MACE-MPA-0 (machine-learned potential) run on ordered Ta0.5Nb0.5Pd (No. 123) finished: V/N = 16.3 Å^3/atom
r2SCAN-L run on Al5CuHf (No. 123) finished: V/N = 16.3 Å^3/atom
HISS run on Y2InSc2N5 (No. 12) finished: V/N = 12.8 Å^3/atom
LDA run on NaRb2P (No. 194) finished: V/N = 30.8 Å^3/atom
r2SCAN run on Pb4SSe2Te (R3m), +1.5% biaxial strain in the (11-20) plane finished: V/N = 30.6 Å^3/atom
HSE06 run on AlGa3As3P (No. 160) finished: V/N = 22.3 Å^3/atom
r2SCAN run on hexagonal Na3Sb (P63/mmc), at 4 GPa finished: V/N = 25.3 Å^3/atom; vs measured: Na3Sb (P63/mmc) at ambient pressure: volume = 29.48 Å³/atom (diffraction)
PET-MAD-S 1.6 (machine-learned potential) run on silver hexafluoroantimonate(V) (No. 148), at 12 GPa finished: V/N = 12.0 Å^3/atom; vs measured: AgSbF6 (Ia-3) at ambient pressure: volume = 14.93 Å³/atom (diffraction)
r2SCAN+rVV10 run on Co2Ru3W (No. 187) finished: V/N = 13.1 Å^3/atom
LDA run on MgCsSbBr6 (No. 149) finished: V/N = 36.4 Å^3/atom
optB88-vdW run on PtIr2Cu3 (P-6m2) finished: V/N = 13.8 Å^3/atom
r2SCAN+rVV10 run on BiSrCs (No. 129) finished: V/N = 49.2 Å^3/atom
r2SCAN run on AgLuS2 (No. 5) finished: V/N = 21.3 Å^3/atom
PBEsol run on YCaB4 (No. 191) finished: V/N = 11.9 Å^3/atom
r2SCAN+SOC run on W3NbCN3 (No. 25) finished: V/N = 10.4 Å^3/atom
r2SCAN run on Zn2NiRh (No. 123) finished: V/N = 12.5 Å^3/atom
r2SCAN+D3(BJ)-ATM run on ordered Sr0.75Ca0.25H2 (No. 139) finished: V/N = 15.6 Å^3/atom
PBEsol run on MgAl2Se3S (Cm) finished: V/N = 24.0 Å^3/atom
rVV10 run on PtSe2Cl6 (No. 2) finished: V/N = 26.7 Å^3/atom
MACE-MPA-0+D3(BJ) (machine-learned potential) run on ordered La2Se2.75S0.25 (No. 6) finished: V/N = 27.1 Å^3/atom
r2SCAN run on CoIrRuNb (No. 47), at 4.5 GPa finished: V/N = 13.6 Å^3/atom
HSE06 run on CuPt2Ta (No. 139) finished: V/N = 14.7 Å^3/atom
PBEsol run on In2ScYN4 (No. 111) finished: V/N = 15.7 Å^3/atom
r2SCAN run on beryllium (No. 194) finished: V/N = 7.9 Å^3/atom; vs measured: volume = 8.11 Å³/atom (diffraction)
LDA run on AlB2 (P6/mmm) finished: V/N = 8.3 Å^3/atom
MS-PBEl run on HfNbInC (P-3m1) finished: V/N = 16.6 Å^3/atom
LDA run on MgCa2S3 (No. 164) finished: V/N = 20.1 Å^3/atom
PET-OMat-S (machine-learned potential) run on Co2NbV (P4/mmm) finished: V/N = 13.0 Å^3/atom
HSEsol run on AuPtAg10 (No. 69), -1.5% biaxial strain in the (100) plane finished: V/N = 16.4 Å^3/atom
AM05 run on AlAuS2 (No. 140) finished: V/N = 19.1 Å^3/atom
r2SCAN run on AlInB2Sb2P2 (No. 25) finished: V/N = 20.0 Å^3/atom
PBEsol run on CoSb2-type rhodium diphosphide finished: V/N = 14.5 Å^3/atom